Calculated properties

According to r²SCAN, ScZrOs2 (Fm-3m) has an average volume per atom of 17 Å^3/atom.
According to r²SCAN, Mn3Co4Sn (I4/mmm) has an average volume per atom of 12 Å^3/atom.
According to r²SCAN+rVV10, Pr2(CN2)3 (C2/m) has an average volume per atom of 14 Å^3/atom.
At the r²SCAN+U level, Magnéli phase V5O9 (P-1) shows an average volume per atom of 10 Å^3/atom. In experiments on it, the volume is 10.00 Å³/atom (diffraction).
According to r²SCAN, Zr2BS (R-3m) has an average volume per atom of 16 Å^3/atom.
According to r²SCAN, Rh2ZnH2 (I4/mmm) has an average volume per atom of 9 Å^3/atom.
According to r²SCAN+rVV10, RhGeTe (Pbca) has an average volume per atom of 20 Å^3/atom.
According to r²SCAN+U, CaLaCr2O6 (Pmn21) has an average volume per atom of 11 Å^3/atom.